compound	space group	functional	remark	formation energy [eV per atom]	expt.
PdCo2Si4	R-3m	MACE-MPA-0 (machine-learned potential)	-	-0.46	-
CsI$_3$	R-3m, rhombohedral	HSE06	-	-0.97	CsI3 (Pnma): formation enthalpy -361.9 kJ/mol, or -0.9377 eV/atom (298.15 K, National Bureau of Standards evaluation of measurements)
LaPt3Ge	P4mm	PET-OMat-S (machine-learned potential)	-	-0.95	-
La10Ag8ZnPt	I4/mmm	SevenNet-0 (machine-learned potential)	-	-0.37	-
UAuP$_2$	I4/mmm, tetragonal	PET-OMat-S (machine-learned potential)	-	-0.56	-
KGaC$_2$O$_6$	R-3, rhombohedral	MACE-MPA-0+D3(BJ) (machine-learned potential)	-	-1.84	-
BaMoSe$_3$	Pm-3m, cubic	AM05	-	-0.84	-
IrCu$_8$	I4/mmm, tetragonal	LDA	doubtful: it includes the strain energy of another functional's geometry	0.08	-